Computed values

compound	space group	system	theory	calculated energy gap [eV]	measured
Ge₂Si	I4/mmm	atomically thin sheet, 2-layer	LDA	0.0	-
chalcopyrite CuInSe2	I-42d	(110) surface, 4.2 Å film	PBEsol+D3(BJ)	1.2	bulk CuInSe2 (chalcopyrite, I-42d): band gap = 1.02 eV (300 K)
ordered LiTa₀.₅Nb₀.₅O₃	R3̄	(112̄0) slab, film thickness 7.7 Å	PBE	2.8	-
Hf₃S₅Se	Cm	atomically thin sheet, 2-layer	GLLB-SC	1.8	bulk Hf3S5Se (alloy, P-3m1): band gap = 1.73 eV (300 K, optical absorption edge)